First-principles data

compound, space group, case, functional, result, measured
(110)-oriented LaPd2B2C surface, I4/mmm, -, DFT (r2SCAN), electron work function 3.59 eV, -
Zr2Ti3Ge5O15, Pmm2, -, DFT (r2SCAN), magnetic moment per atom 0.00 μB per atom, -
zinc molybdate (ZnMoO4), P2/c, -, hybrid DFT (HSE06), calculated band gap 3.75 eV, "band gap = 3.17 eV (powder, diffuse reflectance)"
Rb3OCl, Pnma, -, r2SCAN+rVV10, volume per atom 28.5 Å^3/atom, -
CaTi(BO3)2, R-3, -, TASK, calculated direct–fundamental bandgap difference (TASK) 0.00 eV, -
Ta5P6, P63/mcm, no spin, DFT (r2SCAN), crystal density 9.78 g/cm³; cohesive energy (E_coh) 6.09 eV/atom; density of states at the Fermi level 0.31 per eV per atom, -
In2(CN2)3, R-3c, gap: G0W0, G0W0@r2SCAN, minimum vertical gap from one-shot GW before the excitonic correction 4.26 eV, -
LiCuVO4, Imma, -, DFT (r2SCAN), bulk modulus B0 103 GPa, -
HoZrCo4 intermetallic, F-43m, -, DFT (r2SCAN), volume per atom 14.4 Å^3/atom, -
TiBe15Si16As32, I-4, -, DFT (r2SCAN), volume per atom 19.2 Å^3/atom, -
fcc iridium, -, -, DFT (r2SCAN), formation energy from the elements 0.00 eV/atom, -
La4Zn3Bi8 intermetallic, I-42m, (102) surface, DFT (r2SCAN), r2SCAN energy change on adsorption of H2 without dissociation -0.15 eV, -
(100)-oriented AgPSe surface, Pnma, -, the study of adsorption in HSE06 (starting from r2SCAN's structures), E_ads(O) from HSE06 0.78 eV; E_ads(S) from HSE06 0.59 eV; difference in adsorption energies (O minus S) at the HSE06 level 0.19 eV, -
calcium indium fluoride CaInF5, C2/c, -, hybrid DFT (HSE06), calculated band gap 7.37 eV, -
gallium zirconium selenide GaZr4Se8, R-3m, -, r2SCAN+rVV10, magnetic moment per atom 0.00 μB per atom, -
ScAgSn intermetallic, Ima2, -, r2SCAN+rVV10, calculated band gap 0.00 eV, -